Calculations on HfS$_3$ [P2$_1$/m] (+1% [100] uniaxial strain) with HSE06+D3 yield a cell volume per atom of 20.7 A^3/atom. Calculations on SrCaSi [F-43m] with PBEsol0 yield a cell volume per atom of 33.0 A^3/atom. Experimentally, SrCaSi (Pnma) has a volume of 30.63 Å³/atom (diffraction). With N12, we obtain for Ca$_3$V$_2$O$_8$ [C2/m] a cell volume per atom of 12.9 A^3/atom. Calculations on SnTiGe2Te2 [P4mm] (-1.2% uniaxial strain along [001]) with rev-vdW-DF2 yield a cell volume per atom of 22.7 A^3/atom. Calculations on wurtzite GaAs [P63mc] with HISS yield a cell volume per atom of 22.4 A^3/atom. In experiments on GaAs (F-43m), the volume is 22.59 Å³/atom (diffraction). With DFT (PBEsol), we obtain for TiW4 [P-1] a cell volume per atom of 15.6 A^3/atom. With PET-MAD-S 1.6 (machine-learned potential), we obtain for Cs2RbRhF6 [R-3] (remark: doubtful) a cell volume per atom of 19.7 A^3/atom. Calculations on cubic Ca$_2$Sn (+2% [001] uniaxial strain) with TM yield a cell volume per atom of 35.5 A^3/atom. Calculations on Zn6TiO8 [Fm-3m] with r2SCAN meta-GGA yield a cell volume per atom of 10.3 A^3/atom. With MACE-MPA-0+D3(BJ) (machine-learned potential), we obtain for ScCuSe2 [P-3m1] a cell volume per atom of 18.8 A^3/atom. Calculations on K$_2$Li$_2$HfSe$_4$ [C2/m] with r2SCAN meta-GGA yield a cell volume per atom of 24.2 A^3/atom. Calculations on Zn$_3$HgS$_3$Te [Pmm2] with PET-MAD-S 1.6 (machine-learned potential) yield a cell volume per atom of 23.1 A^3/atom. With HISS, we obtain for Sr$_2$Ir$_2$GaSi [P4mm] a cell volume per atom of 23.5 A^3/atom. Calculations on Co$_2$RhNi$_3$Mg$_6$ [Immm] (biaxially strained by +1% in the (001) plane) with DFT (PBEsol) yield a cell volume per atom of 13.8 A^3/atom. With rev-vdW-DF2, we obtain for Ti$_2$NbN$_3$ [Immm] a cell volume per atom of 10.0 A^3/atom. With HISS, we obtain for CaMgAl [Imma] a cell volume per atom of 24.7 A^3/atom. With PET-OMat-S (machine-learned potential), we obtain for Cs2LiInCl6 [P-3m1] (-0.75% uniaxial strain along [1-100]) a cell volume per atom of 30.8 A^3/atom. Measurements on unstrained Cs2LiInCl6 (R-3m) find a volume of 28.02 Å³/atom (diffraction). Calculations on LaYCo [Immm] (+1.6% uniaxial strain along [100]) with HSE06 hybrid DFT yield a cell volume per atom of 26.4 A^3/atom. With HSE06 hybrid DFT, we obtain for CuAl2-type Ta$_2$Ni (biaxially strained by -1% in the (100) plane) a cell volume per atom of 15.3 A^3/atom. Measurements on unstrained Ta2Ni (I4/mcm) find a volume of 15.55 Å³/atom (diffraction). With SCAN, we obtain for YZrAs [P4/nmm] a cell volume per atom of 22.3 A^3/atom. With r2SCAN meta-GGA, we obtain for Li$_4$AgAu$_3$S$_4$ [C2/m] a cell volume per atom of 19.1 A^3/atom. Calculations on HfCu3S4 [P-43m] with optB88-vdW yield a cell volume per atom of 21.5 A^3/atom. With DFT-LDA, we obtain for RbCd$_4$P$_2$As [R$\bar{3}$m] (biaxially strained by +1.5% in the (0001) plane) a cell volume per atom of 24.7 A^3/atom. With SG4, we obtain for RuScK2O6 [Fm-3m, #225] a cell volume per atom of 12.5 A^3/atom.